Simulation summary

Task: estimate the DFT (r2SCAN) result for Ag₂IrMo₂Pt₃ in Pmm2 (-3% uniaxial strain along [001]).
Answer: mean atomic volume 15.3 A^3/atom

Task: estimate the PET-OMat-S (machine-learned potential) result for O₄Sn₂Ti in P4₂/mbc.
Answer: mean atomic volume 16.0 A^3/atom

Task: estimate the rMS-RPBEl result for CrHfN in P4/nmm.
Answer: mean atomic volume 11.8 A^3/atom

Task: estimate the PET-MAD-S 1.6 (machine-learned potential) result for HfRh in P4/mmm.
Answer: mean atomic volume 17.4 A^3/atom
In experiments on HfRh (Pm-3m), the volume is 16.80 Å³/atom (diffraction).

Q: What does DFT-PBEsol give for Fe6CoPt2Ni in P4mm (at 5 GPa)?
A: The mean atomic volume is 11.7 A^3/atom.

Task: estimate the PET-OMat-S (machine-learned potential) result for Au₂Ga₂Sr in P4/nmm (at 4 GPa).
Answer: mean atomic volume 21.0 A^3/atom

Q: What does SevenNet-0 (machine-learned potential) give for Pd3Au8 in C2/m?
A: The mean atomic volume is 17.4 A^3/atom.

Task: estimate the DFT (r2SCAN) result for wurtz-stannite Ag₂CdGeS₄.
Answer: mean atomic volume 23.0 A^3/atom

Task: estimate the DFT (r2SCAN) result for Al₈CaY₃ in R3m (-1% biaxial strain in the (0001) plane).
Answer: mean atomic volume 20.1 A^3/atom

Q: What does PET-OMAD-S (machine-learned potential) give for CIn₂Pb in P6₃/mmc?
A: The mean atomic volume is 20.6 A^3/atom.

Task: estimate the MACE-MPA-0 (machine-learned potential) result for Ti3MoCu3 in R3m (at 1.5 GPa).
Answer: mean atomic volume 14.6 A^3/atom

Q: What does SevenNet-l3i5 (machine-learned potential) give for S₅TeTl₄ in I4/m?
A: The mean atomic volume is 26.4 A^3/atom.

Q: What does GFN1-xTB (tight binding) give for Al₃As₃InN in Pmm2?
A: The mean atomic volume is 19.8 A^3/atom.

Q: What does MACE-MPA-0 (machine-learned potential) give for O₇Pb₄S in R3?
A: The mean atomic volume is 14.3 A^3/atom.

Q: What does MACE-MPA-0+D3(BJ) (machine-learned potential) give for H₁₂N₃OPSn₆ in R3m?
A: The mean atomic volume is 16.5 A^3/atom.

Q: What does DFT-PBEsol give for C₂La₃ in R-3m (at 5 GPa)?
A: The mean atomic volume is 22.0 A^3/atom.

Q: What does DFT-PBEsol give for Fe4CoNi2 in Fmm2?
A: The mean atomic volume is 10.9 A^3/atom.

Q: What does MACE-MPA-0 (machine-learned potential) give for Na3AlF6 in I4/mmm (at 15 GPa)?
A: The mean atomic volume is 11.9 A^3/atom.
In experiments on Na3AlF6 (P21/c) at ambient pressure, the volume is 11.72 Å³/atom (diffraction).

Q: What does PET-OMat-S (machine-learned potential) give for L12-ordered CoPt₃ (-1% uniaxial strain along [001])?
A: The mean atomic volume is 14.6 A^3/atom.
As measured, unstrained CoPt3 (Pm-3m) has a volume of 14.06 Å³/atom (diffraction).

Task: estimate the DFT (r2SCAN) result for PtRuY in Imma.
Answer: mean atomic volume 18.1 A^3/atom

Q: What does DFT-PBEsol give for CoF3 in Pm-3m?
A: The mean atomic volume is 13.2 A^3/atom.
Experimentally, CoF3 (R-3c) has a volume of 12.09 Å³/atom (diffraction).

Task: estimate the PET-OMat-S (machine-learned potential) result for Cr₃Ga₄Mn in P4/mmm.
Answer: mean atomic volume 14.1 A^3/atom

Q: What does rVV10 give for C₁₂H₁₄Cl₄N₄O₂Pt in P-1?
A: The mean atomic volume is 11.0 A^3/atom.
As measured, it has a volume of 11.25 Å³/atom (173 K, diffraction).

Q: What does SevenNet-l3i5 (machine-learned potential) give for La2CuO4 in Cmce (-3% biaxial strain in the (001) plane)?
A: The mean atomic volume is 13.6 A^3/atom.
Experimentally, unstrained La2CuO4 (Cmce) has a volume of 13.58 Å³/atom (diffraction).

Q: What does hybrid DFT (HSE06) give for Ag₂Br₂CdI₂ in P1?
A: The mean atomic volume is 36.7 A^3/atom.

Q: What does hybrid DFT (HSE06) give for CaEuFe₄Si₄ in Cmmm (remark: doubtful)?
A: The mean atomic volume is 17.2 A^3/atom.

Q: What does MACE-MPA-0 (machine-learned potential) give for HfTiW2Si2 in Amm2?
A: The mean atomic volume is 15.6 A^3/atom.

Task: estimate the DFT (r2SCAN) result for CTa₂ in I4/mcm.
Answer: mean atomic volume 12.9 A^3/atom
Measurements on CTa2 (P-3m1) find a volume of 13.77 Å³/atom (293 K, diffraction).

Q: What does Stillinger-Weber (force field) give for HgSe₇TeZn₇ in P3m1 (-1% uniaxial strain along [0001])?
A: The mean atomic volume is 24.0 A^3/atom.

Q: What does r2SCAN+D3(BJ) give for Ga₂SeTe in P-3m1 (at 8 GPa)?
A: The mean atomic volume is 23.3 A^3/atom.

Q: What does DFT (r2SCAN) give for LaNO₂Ti in I2₁2₁2₁ (+1% biaxial strain in the (001) plane)?
A: The mean atomic volume is 12.5 A^3/atom.

Task: estimate the PET-OMat-S (machine-learned potential) result for Co₄CuSe₈ in F-43m (+0.5% biaxial strain in the (111) plane).
Answer: mean atomic volume 19.1 A^3/atom